Computed values

At the r2SCAN meta-GGA level, Mo substituting for Ti in Ti3Al (space group P63/mmc) (1 in 18) shows a cell parameter a of 5.759 Å, a cell parameter along the c axis of 4.621 Å, an average nearest-neighbor distance at the 12-coordinate dopant site of 2.846 Å and a relative change in volume per atom of -0.656 %.
At the r2SCAN meta-GGA level, YZrB4 (space group P6/mmm) shows a cell parameter a of 3.219 Å and a cell parameter along the c axis of 7.450 Å.
According to DFT (PBEsol), lead incorporated on the indium sublattice (site 3 of 4) in AgIn4Bi (space group Pm) (12.5% Pb substitution) (remark: doubtful: the cells may differ in a second way, such as a distortion that only some of them made, so their differences needn't come from the stated change) has a cell parameter a of 6.719 Å, a b of 3.458 Å, a cell parameter along the c axis of 6.638 Å, an average nearest-neighbor distance at the 12-coordinate dopant site of 3.488 Å and a relative change in volume per atom of 1.601 %.
At the r2SCAN meta-GGA level, UNi4Zn (space group F-43m) shows a cell parameter a of 6.792 Å. As measured, UNi4Zn (F-43m) has a = 6.813 Å (powder, X-ray diffraction).
According to HSE06 hybrid DFT, AgInGeS4 (space group I-4) has a cell parameter a of 5.949 Å and a cell parameter along the c axis of 9.968 Å.
At the r2SCAN meta-GGA level, hafnium incorporated on the titanium sublattice in Ti2InN (space group P63/mmc) (1 in every 16 substituted) shows a cell parameter a of 3.082 Å, a cell parameter along the c axis of 14.08 Å, an average nearest-neighbor distance at the 3-coordinate dopant site of 2.182 Å and a relative change in volume per atom of 1.183 %.
According to r2SCAN+D3(BJ), GeS2 (space group P42/nmc) has a cell parameter a of 3.472 Å, a cell parameter along the c axis of 10.99 Å, a crystallographic density Dx of 3.427 g/cm^3, a mean nearest-neighbour distance of 2.233 Å and an average distance from Ge to its 4 nearest neighbors of 2.233 Å. Measurements on it find a = 3.469, c = 10.975 Å (powder, Rietveld refinement). Measurements on GeS2 (orthorhombic, Fdd2) find a density of 3.01 g/cm³.
At the DFT (PBEsol) level, Er substituting for Ti in beta-Ti3Au (space group Pm-3n) (1 in 24) shows a cell parameter a of 5.069 Å, an average nearest-neighbor distance at the 14-coordinate dopant site of 3.004 Å and a relative change in volume per atom of 1.873 %.